Computed values

Compound & Symmetry & Case & Method & Remark & Result & experiment \\
\hline
monoclinic ordered PbS0.5Se0.5Te & C2/m, No. 12 & on the lattice of Sn2SSeTe2 & PBE & - & average nearest-neighbor distance 2.837 Å; average distance from the Pb site to its 6 nearest neighbors 2.995 Å & - \\
WS2 & - & isolated sheet & LDA & - & calculated bandgap 1.80 eV & - \\
tetragonal BaTiO3 & P4mm, No. 99 & - & AM05 & doubtful: it includes the strain energy of another functional's geometry & formation energy -3.10 eV/atom & formation enthalpy -1641 kJ/mol (tetragonal) \\
trigonal Hg2ZnS3 & P3m1, No. 156 & on the lattice of Cd2ZnS3 & PBE & doubtful: the k-mesh, or the interpolation on it, may be too coarse & C44 16.38 GPa; Poisson's ratio (Voigt–Reuss–Hill average) 0.366; polycrystalline longitudinal sound velocity 3.597 km/s; aggregate shear-wave velocity VS 1.653 km/s; Debye characteristic temperature from elastic data 192.1 K & - \\
tetragonal ordered Sn0.25Si0.25Ge0.5 & I-42d, No. 122 & +2% uniaxial strain along [001], other dimensions held & B3PW91 & - & calculated lowest direct bandgap 0.888 eV & - \\
β-MoGe2 & I4/mmm, No. 139 & -0.5% biaxial strain in the (001) plane & PBE & - & V/N 15.6 Å³ per atom & unstrained MoGe2 (Pnma): volume 15.65 Å³/atom (diffraction) \\
cubic Li3SbO4 & P-43m, No. 215 & - & LDA & - & min. optical phonon freq. at Γ (imag. as negative) -176.8 1/cm & - \\
orthorhombic VTi3Si8 & Pmm2, No. 25 & - & RPBE & - & formation energy -0.45 eV/atom & - \\
rhombohedral TiMo4 & R-3m, No. 166 & at 2 GPa & PW91 & - & DOS within ~0.2 eV of EF 0.900 states/eV per atom & - \\
Cd3Hg2Se5 & I-4m2 & -1.2% biaxial strain in the (110) plane & vdW-DF-C09 & - & calculated bandgap 0.00 eV & - \\
monoclinic Ti3SiO8 & C2, No. 5 & - & PBEsol & doubtful & me* 1.44 m_0 & - \\
CaBi2Pb & P4/mmm & on the lattice of LaBi2Pb & WC & - & calculated bandgap 0.00 eV & - \\